With HSE06@PBE, we obtain for Zn3SSe2 in Cmc21 (-3% biaxial strain in the (100) plane) a calculated Eg (direct) of 2.772 eV.
Calculations on MoVTe₂Se₂ in P3m1, trigonal (+1.5% biaxial strain parallel to (0001)) with rev-vdW-DF2 yield a cell length a of 3.487 angstrom, a length of lattice vector c of 13.16 angstrom, a mass density of 6.710 g/cm^3, an average nearest-neighbor distance ⟨dNN⟩ of 2.597 angstrom, a minimum first-shell coordination distance d_min of Mo of 2.567 angstrom and a d_max from Mo to its first coordination shell of 2.735 angstrom.
Calculations on TlAlPAs in P3m1 with PBEsol yield a formation energy per atom of -0.09 eV per atom.
Calculations on C₃Si₇ in R3m, rhombohedral with PET-MAD-S 1.6 (machine-learned potential) yield a bulk modulus K of 131 GPa.
With r2SCAN+rVV10, we obtain for IrAl₂ in I4/mmm, tetragonal a formation energy per atom of -0.77 eV per atom.
With PBEsol, we obtain for α-quartz-type CO₂ (remark: doubtful) a hole effective mass (harmonic mean over directions) of 1.721 m₀.
With PBE, we obtain for Ge₂Sc₂Te₅ in Cm, monoclinic a calculated Eg (direct) of 1.075 eV.
With LDA, we obtain for α-quartz GeO₂ (+1.5% [11-20] uniaxial strain, lateral dimensions fixed) a calculated bandgap energy of 3.04 eV. Measurements on unstrained GeO2 (hexagonal, quartz type, P3121) find a band gap of 6.6 eV.
Calculations on CoCl₂ in C2/m, monoclinic with rVV10 yield a calculated bandgap energy of 0.44 eV. Experiment gives CoCl2 (R-3m) an optical gap of 3.35 eV (single crystal, charge-transfer absorption edge).
Calculations on a sheet of ZrSnSe4 with revPBE yield a work function φ of 5.84 eV.
With PBEsol, we obtain for Li8HfO6 in R-3 (remark: doubtful) an effective mass of electrons of 1.49 m₀.
Calculations on TaNbCN in Pmm2 (+2% uniaxial strain along [010]) with r2SCAN yield a mean atomic volume of 11.3 Å^3/atom.
Calculations on CdMgS₂ in R3m, rhombohedral (+1% biaxial strain parallel to (0001)) with PBE yield a cell length a of 4.156 angstrom, a length of lattice vector c of 19.95 angstrom, a mass density of 3.353 g/cm^3, an average nearest-neighbor distance ⟨dNN⟩ of 2.499 angstrom, a minimum first-shell coordination distance d_min of Cd of 2.561 angstrom and a d_max from Cd to its first coordination shell of 2.571 angstrom.
With GFN1-xTB (tight binding), we obtain for W₂SSe₃ in P3m1, trigonal (uniaxial strain ε = +1% along [1-100]) a strain energy Es of 1.073 meV atom⁻¹ and a uniaxial stress (+ tensile, − compressive) of 1.811 GPa.
With r2SCAN, we obtain for GdFe4Al8 in I4/mmm (-0.8% biaxial strain in the (001) plane) a net magnetization of 1.05 Bohr magnetons per atom.
With PBEsol, we obtain for Co₂NiAg in I4/mmm, tetragonal a mean density of states in a window of roughly ±0.2 eV centred on EF of 1.308 states/eV per atom, an average band velocity magnitude at EF of 2.545 10⁵ m/s, a spin polarisation in the vicinity of the Fermi level of -77.08 % and a highest spin moment of any atom of 1.707 Bohr magnetons.